Measurements on CaFeO3 (Pnma) find an ordered moment of 3.5 μB (for Fe, the larger of two Fe moments, in a spiral model, at 15 K, by neutron diffraction, on a powder). With r2SCAN+U, we obtain for CaFeO3 (Imma) a site magnetic moment (max.) of 3.48 μ_B, a spontaneous magnetization of 0.87 T, an abs((N_↑ − N_↓)/(N_↑ + N_↓)) at E_F of 100 % and an energy change from FM to the most stable non-FM ordering of 18 meV per magnetic atom.
Calculations on NbO-type WN with r2SCAN yield a net magnetic moment μ of 0.00 Bohr magnetons per atom.
Calculations on GdPtPb (P-62m) with r2SCAN yield a volumetric mass density of 13.43 g/cm^3, an energy relative to competing phases of -24 meV atom⁻¹, an atomization energy per atom of 5.11 eV atom⁻¹ and a DOS(E_F) of 0.36 per eV per atom.
Calculations on RbVO2(IO3)2 (P-1) with r2SCAN yield a self-trapped electron level depth of 1.89 eV, an electron self-trapping energy of 0.88 eV and a V-centered electron polaron level depth of 1.89 eV.
Calculations on ThCu2As2 (Pnma) (no spin) with r2SCAN+rVV10 yield a formation energy from the elements of -0.77 eV atom⁻¹.
Calculations on Ra2BaTiO5 (Ima2) with r2SCAN yield a calculated direct band gap of 3.23 eV.
Calculations on PbSnO3 (Fd-3m) with r2SCAN yield a net magnetic moment μ of 0.00 Bohr magnetons per atom.
Calculations on the Si(001) surface with 4 added Ge (configuration 698513) with PBEsol yield an energy difference ΔE with respect to the starting configuration of -0.75 eV.
With r2SCAN, we obtain for Au2PbP2 (Cmcm) a net magnetic moment μ of 0.00 Bohr magnetons per atom.
With PBEsol, harmonic, we obtain for CsHf2N3 (P-3m1) a lowest Γ-point optical phonon frequency (PBEsol, negative if imaginary) of 49 cm-1, a highest zone-centre vibrational frequency in PBEsol neglecting LO–TO splitting of 615 cm-1, a PBEsol frequency of the softest cell-doubling mode (negative values denote imaginary modes) of 28 cm-1, a largest imaginary phonon frequency from PBEsol (shown as negative, 0 if none) of 0 cm-1, a highest phonon frequency calculated with PBEsol of 651 cm-1 and an average phonon frequency (PBEsol) of 305 cm-1.
Calculations on the (0001) surface of LiBa2P (P63/mmc) with RPBE yield a non-dissociative N2 adsorption energy with the RPBE functional of -0.70 eV.
Calculations on 35 nm of Si with 2.35×10²⁰ cm⁻³ P on 7×10¹⁷ cm⁻³ B, after 0.001 s at 1220 °C with r2SCAN solubility by mass action in a pair-diffusion simulation yield an active doping level at the surface of 21.9 10¹⁹ cm⁻³.
With PET-MAD, on a structure that it relaxed and DFT didn't, we obtain for the (1 1 0) face of PaAu2Pb (Fm-3m) a MLIP adsorption energy E_ads of H at the MLIP-relaxed geometry of -0.15 eV.
With r2SCAN, we obtain for Ag-doped SnSe (10^20 cm⁻³) grown at 700 °C with an anion share of 1 (remark: in holes, at the solubility limit) a log10 of the maximum achievable doping in cm⁻³ of 20.47.
Calculations on the (0 0 1) face of YTa6Ru3 (P4/mmm) with RPBE yield an energy of oxygen adsorption with the revised Perdew–Burke–Ernzerhof (RPBE) functional of -2.01 eV.
Calculations on RhPtGe2 (Pmn2_1) with r2SCAN yield a volumetric mass density of 11.70 g/cm^3, an energy relative to competing phases of -18 meV atom⁻¹, an atomization energy per atom of 5.29 eV atom⁻¹ and a DOS(E_F) of 0.14 per eV per atom.